Calculated properties

- NiAs-type MoN in #194: r2SCAN+rVV10 density of states within about 0.2 eV of the Fermi level 0.453 states/eV per atom, mean Fermi velocity 7.178 10⁵ m/s
- Na$_{2}$CoF$_{4}$ (sodium cobalt fluoride) in #14: PBE+U largest spin moment on one atom 2.770 μB
- ordered Sn$_{0.5}$Ge$_{0.5}$ in #216: LAK volume 30.6 Å³ per atom
- Li3Sb in P4/mmm: DFT (PBEsol) density 3.305 g/cm³, mean distance to the nearest neighbour 2.930 Å, lattice constant a 4.144 Å, lattice constant c 4.170 Å, mean distance from the Li site to its 12 nearest neighbours 2.937 Å; vs observed: Li3Sb (phase not stated): density = 3.2 g/cm³ (290 K)
- C15 ScIr2 in Fd-3m: DFT (PBEsol) volume 16.4 Å³ per atom; vs observed: volume = 16.53 Å³/atom (diffraction)
- Ga4Al3P7 in R3m, R3m order with 29% unlike pairs: DFT (PBE) lattice constant a 3.893 Å, lattice constant c 66.73 Å, density 3.280 g/cm³, mean distance to the nearest neighbour 2.382 Å
- intermetallic MgAg$_{2}$ in #63, under an applied pressure of 12 GPa: DFT (PBEsol) density of states within about 0.2 eV of the Fermi level 0.295 states/eV per atom
- hexagonal BN, -4.5% biaxial strain parallel to (0001), zero out-of-plane strain: HSE06@PBE computed band gap 5.28 eV; vs observed: unstrained BN (hexagonal, P63/mmc): band gap = 6.4 eV (approximate)
- Hf$_{2}$CoPd$_{2}$Si$_{4}$ (hafnium cobalt palladium silicide) in #44: DFT (PBEsol) computed band gap 0.00 eV
- intermetallic CeRhAg$_{2}$In$_{3}$ in #115: DFT (PBEsol) density 8.698 g/cm³, mean distance to the nearest neighbour 2.791 Å, lattice constant a 4.716 Å, lattice constant c 6.894 Å, mean distance from the Ag site to its 11 nearest neighbours 3.084 Å
- Sr2AlTaO6 in P4/mmm, +1% uniaxial strain along [100], other dimensions held: DFT (PBEsol) mean distance to the nearest neighbour 2.082 Å, shortest distance from Sr to its first shell of neighbours 2.582 Å, longest distance from Sr to its first shell of neighbours 2.971 Å
- ZrTi$_{3}$V$_{2}$N$_{6}$ (zirconium titanium vanadium nitride) in #25, ε$_{biax}$ = -1.6% in the (001) plane: PET-MAD-S 1.6 (machine-learned potential) volume 9.5 Å³ per atom
- Zn3SbAs in Cmme, at 1.5 GPa: DFT (PBEsol) volume 21.3 Å³ per atom
- ordered Sn$_{0.25}$Si$_{0.75}$O$_{2}$ in #160: DFT (PBEsol) lowest optical phonon at the zone centre (negative if imaginary) -196.0 cm⁻¹
- HfPtS$_{4}$ (hafnium platinum sulfide) in #10, ε$_{biax}$ = +2% in the (100) plane: PET-MAD-S 1.6+D3(BJ) (machine-learned potential) volume 20.9 Å³ per atom
- SbNbC$_{2}$, two-dimensional (2D) nanosheet, uniaxial strain of +1.2% in the sheet plane, transverse to the shortest primitive vector: DFT (PBE) electron effective mass 0.27 electron masses
- ordered Al$_{0.75}$In$_{0.25}$N in #221: DFT (PBE) (remark: doubtful: it includes the strain energy of another functional's geometry) formation energy -0.78 eV per atom
- ordered Hf$_{0.25}$Ti$_{0.75}$O$_{2}$ in #10, ε$_{biax}$ = +1.2% in the (001) plane: PET-MAD-S 1.6 (machine-learned potential) volume 11.0 Å³ per atom
- hexagonal GaP: B3LYP computed smallest direct gap 2.448 eV; vs observed: GaP (wurtzite, P63mc): band gap = 2.13 eV (nanostructure, 4 K)
- Ca2TiSnO6 in P4mm: DFT (PBEsol) (remark: doubtful) electron effective mass 0.68 electron masses
- ordered Mg$_{0.75}$Cd$_{0.25}$O in #8, under an applied pressure of 6 GPa: DFT (PBEsol) electron effective mass 0.30 electron masses
- In$_{3}$Al$_{2}$GaN$_{6}$ (indium aluminum gallium nitride) in #157: DFT (r2SCAN) computed band gap 1.18 eV
- cubic CsPbBr3 in Pm-3m, -2.4% uniaxial strain along [110]: DFT (PBEsol) hole mass (harmonic mean over directions) 0.132 m_e, energy relative to the unstrained cell 1.085 meV/atom, uniaxial stress, positive in tension -0.344 GPa; vs observed: unstrained CsPbBr3 (Pnma): hole mass = 0.24 m_e (single crystal, angle-resolved photoelectron spectroscopy)
- ordered Sn$_{0.5}$Ge$_{0.5}$O$_{2}$ in #65, ε$_{biax}$ = -1% in the (001) plane: rigid-ion Morse (force field) energy relative to the unstrained cell 3.242 meV/atom, mean in-plane stress, positive in tension -4.949 GPa